Computed values

Compound, Symmetry, experiment, Method, Formation energy from the elements [eV per atom]
PdC10N2H10Cl2, P-1, -, r2SCAN+rVV10, -0.13
Er2NCl3, C2/m, -, r2SCAN+rVV10, -2.55
Cs2UBr5Cl, I4mm, -, r2SCAN+U, -1.97
Cu2(SO4)3, R-3, -, r2SCAN meta-GGA, -1.11
Hf3Al5, Pmmm, -, r2SCAN meta-GGA, -0.43
CuF2 (copper(II) fluoride), Pnma, "CuF2 (P21/c): formation enthalpy = -128.8 kcal/mol (single crystal, 298.15 K, fluorine combustion calorimetry)", r2SCAN+U, -1.82
KPu2O7, Pm, -, r2SCAN+U, -2.33
Sr3Ni2Cu2As4, P-3m1, -, r2SCAN meta-GGA, -0.79
Cs2Cd2SeS2, C2/m, -, r2SCAN+rVV10, -1.07
Mn2Pd6Cu, P42/mnm, -, r2SCAN meta-GGA, -0.34
cubic tetranickel nitride, -, -, r2SCAN meta-GGA, 0.09
Yb2Pd3AuSi4, P-4m2, -, r2SCAN meta-GGA, -0.80
LaInF6, Fm-3m, -, r2SCAN meta-GGA, -3.56
Ti8InSb2, C2/m, -, r2SCAN meta-GGA, -0.33
Ba2Mg4In3Al, P-4m2, -, r2SCAN meta-GGA, -0.31
Ti2TaPt, Ama2, -, r2SCAN meta-GGA, -0.65
LaCu3Cr4O12, Im-3, -, r2SCAN+U, -2.02
FeNiAl2, P4/mmm, "AlFe0.5Ni0.5 (alloy, Pm-3m): formation enthalpy = -89 kJ/mol (high-temperature direct synthesis calorimetry)", r2SCAN meta-GGA, -0.47
Ba19In9N9, C2/m, -, r2SCAN+rVV10, -0.66
Ca5MgCu2, Immm, -, r2SCAN meta-GGA, 0.02
BiInS, Pnma, -, r2SCAN+rVV10, -0.48
Tl2In3GaI6, C2/m, -, r2SCAN+rVV10, -0.51
Fr2NaGaF6, R-3m, -, r2SCAN meta-GGA, -3.03
CsLi6BiO6, R-3m, -, r2SCAN meta-GGA, -1.81
ordered HfGa0.5Al1.5, R-3m, -, r2SCAN meta-GGA, -0.51
Sc3Ni2Au, P4/mmm, -, r2SCAN meta-GGA, -0.59
Hf2Ni9Zn, P4/mmm, -, r2SCAN meta-GGA, -0.36
La4RhZn3, P4/mmm, -, r2SCAN meta-GGA, -0.41
Ta3SiTe6, Pnma, -, r2SCAN+rVV10, -0.45
CsHg2F8, Immm, -, r2SCAN meta-GGA, -1.55
LiY3Si2O8F2, C2/c, -, r2SCAN meta-GGA, -3.61
Rh2CuTe, I4/mmm, -, r2SCAN meta-GGA, -0.07